Formula  Space group  Method  Shear modulus [GPa]  Young's modulus E [GPa]  experiment
AlIrSe3  R3m  r2SCAN+rVV10  30  75  -
SmBiAl2Mo2O12  P21, No. 4  r2SCAN+U  97  243  -
AlSi7C8  F-43m, No. 216  r²SCAN  138  340  -
LaCdScO4  Pnma, No. 62  r²SCAN  61  161  -
lutetium pyrosilicate  P41212, No. 92  r²SCAN  82  212  Lu2Si2O7 (C2/m): Young's modulus 178 GPa
Ni2Be3Si  R-3m  r²SCAN  80  208  -
LiNbSiO5  Pnma, No. 62  r²SCAN  62  157  -
Li4CdGa2  R-3m, No. 166  r²SCAN  32.6  77.2  -